## NaV2O4 (space group Pnma)
r2SCAN results
net moment: 0.43 μB per atom

## tetragonal titanium ruthenium gallium arsenide Ti2Ru4GaAs (space group P4/mmm)
r2SCAN results
bulk modulus: 242 GPa

## CaI2O8 (space group P2)
HSE06 results
computed band gap: 3.39 eV

## triclinic vanadium(III) sulphate (space group P1)
r2SCAN+rVV10 results
volume: 13.5 Å³ per atom

## orthorhombic zirconium ruthenium silicide ZrRuSi (space group Pnma)
r2SCAN results
volume: 16.1 Å³ per atom
measured: ZrRuSi (P-62m): volume 15.78 Å³/atom (diffraction)

## tetragonal barium hafnium oxide Ba2HfO4 (space group I4/mmm)
r2SCAN results
remark: without LO-TO splitting
top optical phonon: 544 cm⁻¹

## cubic Ti-Mn-Be compound TiMnBe4 (space group F-43m)
r2SCAN results
largest atomic moment: 2.42 μB
magnetisation: 0.20 T
size of the spin polarisation at Fermi level: 100 %
lead of parallel spins over the best other order: 128.5 meV per magnetic atom

## hexagonal lutetium nickel hydride LuNi2H6 (space group P6/mmm)
r2SCAN results
density: 7.69 g/cm³
energy above competing phases: -26 meV/atom
cohesive energy: 3.43 eV/atom
states at Fermi level: 0.08 per eV per atom